Calculated properties

Rb2S3 (Cmc21) / PBEsol / lattice constant a: 7.330 Å / lattice constant b: 10.42 Å / lattice constant c: 7.541 Å / density: 3.079 g/cm³ / mean distance to the nearest neighbour: 2.551 Å / shortest distance between two atoms: 2.092 Å; vs measured: a = 7.513, b = 10.375, c = 7.769 Å (diffraction, on the paper's own axes), density 2.68 g/cm³